Simulation summary

We ran LC-ωPBE on trigonal SiBiSe3 in P-31m (lattice fixed to that of SiBiTe3) and found that its calculated electronic band gap is 5.4 eV. When SrZn4Pd in P-6m2 is calculated with HSE, the calculated electronic band gap is 0.0 eV. We ran HSE on tetragonal barium triselenide in P-42_1m (+3.6% uniaxial strain parallel to [100]) and found that its calculated electronic band gap is 1.7 eV. Experiment gives unstrained BaSe3 (P-421m) a band gap of 1.6 eV (powder, optical absorption edge). When trigonal lithium hexafluorohafnate in P-31m is calculated with DD-PBE0, the calculated electronic band gap is 12.9 eV. When tetragonal Cs2TeI4 in I4/mmm is calculated with HSE, the calculated electronic band gap is 2.5 eV. We ran HSE on D019 WCo3 in P6_3/mmc ((10-10) in-plane biaxial strain of +3%) (remark: doubtful: the cell isn't fully relaxed) and found that its calculated electronic band gap is 0.0 eV. When trigonal NiAl2 in P-3m1 is calculated with HSE, the calculated electronic band gap is 0.0 eV. When wurtzite AlAs in P63mc (-1.2% uniaxial strain along [0001]) is calculated with LDA, the calculated electronic band gap is 1.6 eV. Experiment gives unstrained AlAs (phase not stated) a band gap of 2.23 eV (4 K, indirect). When rhombohedral In5Ga2P5As2 in R3m (under 1 GPa) is calculated with GGA-PBEsol, the calculated electronic band gap is 0.2 eV. When monoclinic Ca2LaNbO6 in C2/m is calculated with SG4, the calculated electronic band gap is 3.0 eV. We ran HSE on hexagonal Mo2CuC in P6_3/mmc (lattice fixed to that of Nb2CuC) and found that its calculated electronic band gap is 0.0 eV. When orthorhombic ordered Ge0.5Si4.5C in Pmm2 is calculated with LDA, the calculated electronic band gap is 0.0 eV. We ran TPSSh on rhombohedral Na2SrGeBr6 in R3 and found that its calculated electronic band gap is 4.4 eV. We ran PBEsol+DMFT on hexagonal Ru3Sb in P6_3/mmc and found that its calculated electronic band gap is 0.0 eV. When orthorhombic AuC2N3 in Cmcm ((001) in-plane biaxial strain of +2.4%, no out-of-plane cell relaxation) is calculated with evGW@r2SCAN, the calculated electronic band gap is 5.0 eV. When trigonal W3MoS2Se6 in P3m1 ((0001) in-plane biaxial strain of +0.75%) is calculated with HISS, the calculated electronic band gap is 0.8 eV. When wurtzite ZnSe in P63mc (+1% biaxial strain in the (11-20) plane) is calculated with evGW0@r2SCAN, the calculated electronic band gap is 2.7 eV. In the lab, unstrained ZnSe (wurtzite, P63mc) shows a band gap of 2.8 eV (0 K, direct). When rhombohedral molybdenum trichloride in R-3c is calculated with r2SCANh, the calculated electronic band gap is 2.4 eV. When HP3-silicon disulfide ((001) in-plane biaxial strain of +1.6%, no out-of-plane cell relaxation) is calculated with HSE, the calculated electronic band gap is 4.4 eV. We ran DD-PBE0 on monoclinic Na2Hg2TeSe in C2/m and found that its calculated electronic band gap is 1.8 eV. We ran r2SCAN+D3(BJ)-ATM on scrutinyite-type tin dioxide and found that its calculated electronic band gap is 2.1 eV. As measured, SnO2 (Pbcn) has a band gap of 3.74 eV (film, optical transmission). When Sr2GeO4 in P21/m is calculated with PBEsol+D3(BJ), the calculated electronic band gap is 3.7 eV. When trigonal Ga2AlBSb4 in P3m1 ((0001) in-plane biaxial strain of +2%, no out-of-plane cell relaxation) is calculated with r2SCAN+SOC, the calculated electronic band gap is 0.0 eV. When monoclinic VF2Cl2 in P2/c (under 6 GPa) is calculated with r²SCAN, the calculated electronic band gap is 0.2 eV.